HSE06@PBE gives AlGa2P3 (P3m1, trigonal) (+2.4% uniaxial strain along [1-100], other dimensions held) a calculated band gap of 2.18 eV.

GW (G0W0@PBE) gives BiSbO4 (Cmmm) (+1.6% uniaxial strain along [010]) a calculated band gap of 1.76 eV.

PBE predicts that Ag3Cu3Bi2 (Pmm2) (-1.5% biaxial strain in the (001) plane) has a calculated band gap of 0.00 eV.

PBE0@PBE predicts that ordered Ga1.5Al0.5O3 (Cm, monoclinic) (at 8 GPa) has a calculated band gap of 5.34 eV. As measured, Ga1.5Al0.5O3 (alloy, monoclinic beta, C2/m) has a band gap of 5.15 eV (film, XPS energy loss onset).

RPBE predicts that HfCa4N4 (P-1, triclinic) (-1% biaxial strain in the (100) plane) has a calculated band gap of 1.36 eV.

PBEsol+D3(BJ) gives AgCaP (P-62m, hexagonal) (+1% uniaxial strain along [0001]) a calculated band gap of 0.00 eV.

GW (G0W0@PBE) predicts that Al3PAsSb (P3m1) (+1.5% shear strain between [0001] and [11-20]) has a calculated band gap of 1.02 eV.

GW (G0W0@PBE) gives InScO3 (R-3, rhombohedral) a calculated band gap of 4.68 eV.

PBE predicts that Sc3InN4 (R-3m) (-0.75% uniaxial strain along [1-100]) has a calculated band gap of 0.65 eV.

PBEsol predicts that Cu2BaS3 (Cmcm, orthorhombic) has a calculated band gap of 0.00 eV.

PBE predicts that ordered LiTa0.5Nb0.5O3 (R-3, rhombohedral) (-1.2% uniaxial strain along [0001]) has a calculated band gap of 2.90 eV.

LDA gives Mo2WSi6 (C222, orthorhombic) (-1% uniaxial strain along [100]) a calculated band gap of 0.00 eV.

HSE06 gives ordered CdSe0.375Te0.625 (Pm, monoclinic) (Pm order with 54% unlike pairs) a calculated band gap of 1.23 eV.

r2SCAN gives rutile SnO2 (P4_2/mnm, tetragonal) a calculated band gap of 1.31 eV. Measurements on it find a band gap of 3.47 eV (298 K).

HSE06 predicts that GaIn2YO6 (P-6m2, hexagonal) has a calculated band gap of 2.82 eV.

HSE06 gives tetragonal ZrO2 a calculated band gap of 5.70 eV. Experimentally, ZrO2 (P42/nmc) has a band gap of 5.8 eV (tetragonal).